When trigonal AlBN2 in P3m1 is calculated with DFT-PBEsol (remark: without LO-TO splitting), the top zone-centre optical mode is 1140 1/cm.
We ran DFT-r2SCAN on monoclinic Ti3HfSi4 in P21/m (uniaxial strain ∥ [100]: -1.5%) and found that its volume per atom is 15.2 Å^3/atom.
When 4H-ZnS (relaxed from P63mc polymorph 2) is calculated with WC, the E − E(P63mc, form 1) is -0.95 meV per atom.
We ran DFT-r2SCAN on orthorhombic Zn3CdS2Te2 in Cmm2 (-2% (010) biaxial strain) and found that its calculated direct band gap is 1.069 eV.
When tetragonal Bi2MnCa in P4/nmm is calculated with DFT-PBEsol (remark: not the ground state), the DOS near EF (about ±0.2 eV) is 0.641 states/eV per atom, the spin polarization around the Fermi energy is -10.58 % and the maximum atom-resolved spin moment is 3.548 μ_B. Measurements on it find an ordered moment of 3.73 μB (for Mn, 10 K, neutron powder diffraction).
When tetragonal GeZr4O10 in I4/mmm (at a pressure of 12 GPa) is calculated with DFT-PBEsol, the ΔV/V is -4.397 %.
When CuPbH3 in Pm-3m is calculated with PET-OMat-S (machine-learned potential), the formation energy per atom is 0.36 eV/atom.
We ran DFT-PBEsol on orthorhombic PbHgPt10Si2 in Pmmm and found that its DOS near EF (about ±0.4 eV) is 0.434 states/eV per atom.
We ran revTPSS on orthorhombic Ti2TaHfO8 in Pmmm and found that its magnetic moment per atom is 0.07 μ_B/atom.
We ran DFT-r2SCAN on an ultrathin sheet of WS2 (εxx = +1%, other strain components zero, x ∥ shortest lattice vector) and found that its valence band maximum below the vacuum level is 5.88 eV.
We ran PET-OMat-S (machine-learned potential) on W3Mo5N8 in Cm (+3% biaxial strain in the (001) plane) and found that its volume per atom is 10.6 Å^3/atom.
We ran CHGNet 0.3.0 (machine-learned potential) on an ultrathin sheet of GeSe2 and found that its minimum optical phonon frequency ω_min at the Γ point (imaginary modes negative) is -110.7 1/cm.